Simulation summary

Within DFT-r2SCAN, Ta3Sn [Pm-3n] is found to have a shear modulus of 38 GPa and a Young's modulus of 106 GPa.
silver tetrathioarsenate [Pmn21] was studied in MPB, on r2SCAN+rVV10 with the gap of HSE06, where its shortest wavelength at which a waveguide's dispersion is anomalous equals 892 nm.
orthorhombic lanthanum indium oxide [Pnma] was studied in HSE06, with r2SCAN's spin-orbit correction, where its calculated band gap in the photodiode equals 4.31 eV.
Within Boltzmann equation in r2SCAN+rVV10, lead polonide [Fm-3m] is found to have a share of the lattice thermal conductivity that is tunnelling between modes at 300 K by the Boltzmann equation in r2SCAN of 6.00 %, a ratio of the best direction's lattice thermal conductivity to the worst's at 300 K by the Boltzmann equation in r2SCAN of 1.00, a lattice thermal conductivity in its worst direction at 300 K by the Boltzmann equation in r2SCAN of 1.77 W/(m K), a mean width of the phonons, as a share of their frequency, at 300 K by the Boltzmann equation in r2SCAN of 6.50 % and a mean lattice thermal conductivity in r2SCAN with dispersion forces at 300 K of 1.8 W/(m K).
In3Se2S2 [C2/m] (gap: HSE06) was studied in Meep, on PBEsol, where its mask's difference in best focus between two pitches equals 8.8 nm and its contrast of the mask's dense lines equals 93.9 %.
Within r2SCAN+rVV10, CeCd(PO4)2 [I-4m2] is found to have a calculated band gap of 1.8 eV.
HgZnGe2As4 [I-4] (element: Hg) was studied in r2SCAN+rVV10, harmonic, where its lowest optical phonon at Γ (negative if imaginary) by r2SCAN equals 43 cm⁻¹, its highest phonon at Γ without the LO shift by r2SCAN equals 274 cm⁻¹, its lowest phonon among the waves that double the cell (negative if imaginary) by r2SCAN equals 34 cm⁻¹, its most imaginary phonon (negative, or 0 if there is none) by r2SCAN equals 0 cm⁻¹, its top of the phonon spectrum by r2SCAN equals 276 cm⁻¹ and its mean phonon frequency by r2SCAN equals 163 cm⁻¹.
Cu2ZnGeTe3S [Cm] was studied in r2SCANh, where its calculated band gap equals 0.5 eV.
Within Boltzmann equation in PET-OMat, on a structure that the potential relaxed and DFT didn't, zinc gallium oxide [Fd-3m] (temperature: 300) is found to have a mean lattice thermal conductivity at 300 K by the Boltzmann equation in a learned potential of 18.47 W/(m K), a lattice thermal conductivity in its best direction at 300 K by the Boltzmann equation in a learned potential of 18.47 W/(m K), a lattice thermal conductivity in its worst direction at 300 K by the Boltzmann equation in a learned potential of 18.47 W/(m K), a ratio of the best direction's lattice thermal conductivity to the worst's at 300 K by the Boltzmann equation in a learned potential of 1.00, a mean lattice thermal conductivity with one isotope of each element at 300 K by the Boltzmann equation in a learned potential of 18.73 W/(m K) and a mean width of the phonons, as a share of their frequency, at 300 K by the Boltzmann equation in a learned potential of 1.75 %. Measurements on it find a thermal conductivity of 19.46 W/(m K) (polycrystal, 295 K).
A (101) slab of In3Te2Se2 [C2/m] was studied in r2SCAN+rVV10, where its work function equals 4.5 eV.
Within derived from AMSET without the carriers' screening of phonons (r2SCAN's bands fitted to HSE06's, with spin-orbit coupling), and from the phonons' Boltzmann equation (r2SCAN+rVV10), MgCd2Se3 [Cmc21] (temperature: 600, bands: hse06, carriers: electrons, doping: 19) is found to have a peak figure of merit with electrons at 600 K for the lattice scaled from 300 K of 0.114.
tantalum metal [Im-3m] was studied in DFT-r2SCAN, where its formation energy equals 0.0 eV/atom.
Er2Be2GeO7 [P-421m] was studied in r2SCANh, where its volume equals 11 Å³/atom. In experiments on it, the volume is 10.86 Å³/atom (diffraction).
Within DFT-r2SCAN, hafnium lead carbide [P63/mmc] is found to have a formation energy of -0.7 eV/atom.
Within DFT-r2SCAN, Sc2RhB6 [Pbam] is found to have a bulk modulus of 222 GPa.
Ba3Ti3O6(BO3)2 [P-62m] was studied in DD-r2SCANH with spin-orbit coupling, where its excess of the least direct gap over the band gap by DD-r2SCANH equals 0.44 eV.
HgCd4Te5 [R3m] was studied in DFT-HSE06, where its calculated least direct gap equals 0.98 eV. Experiment gives HgCd4Te5 (alloy, F-43m) a band gap of 1.05 eV (300 K, optical transmission).
Zn2GeS4 [I-42m] was studied in r2SCAN+rVV10, at 300 K with vibrations, where its volume at 300 K with vibrations by r2SCAN equals 21.02 Å³ per atom.
Within DFT-r2SCAN, CuMg3O4 [Pm-3m] is found to have a calculated band gap of 0.0 eV.
magnesium carbonate [R-3c] (temperature: 300, grain: 20) was studied in Boltzmann equation in PET-OMat, on a structure that the potential relaxed and DFT didn't, where its mean lattice thermal conductivity in grains of 20 nm at 300 K by the Boltzmann equation in a learned potential equals 7.56 W/(m K).
Within Boltzmann equation in r2SCAN+U, ZnMnFe4O8 [F-43m] (remark: without scattering by spins) is found to have a ratio of the best direction's lattice thermal conductivity to the worst's at 300 K by the Boltzmann equation in r2SCAN+U of 1.00, a lattice thermal conductivity in its worst direction at 300 K by the Boltzmann equation in r2SCAN+U of 17.92 W/(m K), a mean lattice thermal conductivity at 300 K by the Boltzmann equation in r2SCAN+U of 17.92 W/(m K) and a mean lattice thermal conductivity in r2SCAN+U at 300 K in grains of 50 nm of 6.0 W/(m K).
Sc4Zn3Ga [Im-3m] was studied in DFT-r2SCAN, where its formation energy equals -0.5 eV/atom.
Within DFT-r2SCAN, the (102) surface of NiPtSi2 [Pmc21] (no spin) is found to have a surface energy of 1.6 J/m2.
Sc2TiN2 [Immm] was studied in DFT-PBEsol, where its phonon-limited resistivity at 300 K along the best direction equals 16.98 μΩ cm, its ratio of the highest to the lowest resistivity by direction equals 3.42, its phonon-limited resistivity at 77 K by Ziman's formula equals 1.30 μΩ cm, its rise of the phonon-limited resistivity with temperature at 300 K equals 0.471 % per K, its Drude lifetime of the electrons at 300 K equals 12.6 fs and its plasma energy in PBEsol equals 4.06 eV.
barium tritelluride [P-421m] was studied in AMSET without the carriers' screening of phonons (r2SCAN's bands fitted to HSE06's, with spin-orbit coupling), where its share of polar phonons in the pure crystal's scattering of holes at 600 K equals 92 %, its ratio of the best axis's peak power factor with holes at 600 K by AMSET to the worst axis's at that doping equals 2.2, its peak power factor with holes at 600 K by AMSET along the best axis equals 16.8 μW/(cm K²), its conductivity with 10¹⁹ holes per cm³ at 600 K by AMSET equals 6 S/cm and its mobility with 10¹⁹ holes per cm³ at 600 K by AMSET equals 4 cm²/(V s).
Within r2SCAN+DMFT at 600 K with no U on the anions, paramagnetic, from the conductivity under 0.5 eV, ScTi3N4 [R-3m] (double counting: following, bands: r2scan, kelvin: 600, wavelength: 5000) is found to have a plasma energy of the conductivity under 0.5 eV by DMFT of 5.99 eV.
Within r2SCAN+rVV10, for the best-conducting or the mean polarisation, SbTe2Se6 [P-31m] is found to have a photon energy at which transitions between bands give an ε2 of 1 for the best-conducting or the mean polarisation of 0.34 eV.
alpha-mercury(I) molybdate [C2/c] was studied in DFT-HSE06, where its calculated least direct gap equals 2.67 eV.
Rb2MoO4 [C2/m] was studied in r2SCANh, where its electronic permittivity equals 2.56, its lowest optical vibration at Γ equals 43 cm⁻¹ and its highest vibration at Γ, with the longitudinal shift equals 926 cm⁻¹.
Within r2SCAN0, S12A7 [P1] is found to have a static dielectric constant of 6.
Within HSE06, of the electrons alone, at long wavelengths, Ca2TiO4 [Pbca] is found to have a birefringence of 0.037 and a refractive index of 2.042.
A (111) slab of Fe13Ge2 [C2/m] was studied in DFT-r2SCAN, where its surface energy equals 2.4 J/m2.